{"compound": "Nb₈Co₄SnSb₃", "space_group": "Cm, no. 8", "method": "HSE06 hybrid DFT", "volume [Å³ per atom]": 17}
{"compound": "Sn₃Si₄Ge₇", "space_group": "R3m, no. 160", "system": "ordered, space group R3m, 29% unlike pairs", "method": "r2SCAN meta-GGA", "volume [Å³ per atom]": 24}
{"compound": "Li₂YAsO₄", "space_group": "P2/m, no. 10", "method": "RPA@r2SCAN", "formation energy [eV per atom]": -2.2}
{"compound": "CoFe", "space_group": "C2/m, no. 12", "system": "biaxial ε_∥ = -1.5%, (001) plane", "expt.": "unstrained CoFe (Pm-3m): volume 11.66 Å³/atom (diffraction)", "method": "EAM (force field)", "volume [Å³ per atom]": 11}